With HSE06+D3, we obtain for Eu in Im-3m a Debye temperature T_D of 128 K. In experiments on Eu (phase not stated), the Debye temperature is 118 K (from elastic constants, value at 0 K).
With BLYP, we obtain for BaEu2ZnO5 in Pnma a cell volume per atom of 15 Å3/atom. In the lab, it shows a volume of 14.48 Å³/atom (diffraction).
Calculations on chalcopyrite CuGaSe2 with r²SCAN0 yield an elastic constant C33 of 99.8 GPa, an elastic constant C44 of 45.3 GPa and an elastic constant C66 of 44.7 GPa.
With vdW-DF3-opt2, we obtain for hexagonal Sc3In in P63/mmc a spin moment of scandium of 0.32 Bohr magnetons. In experiments on it, the ordered moment is 0.066 μB (for Sc, magnetisation).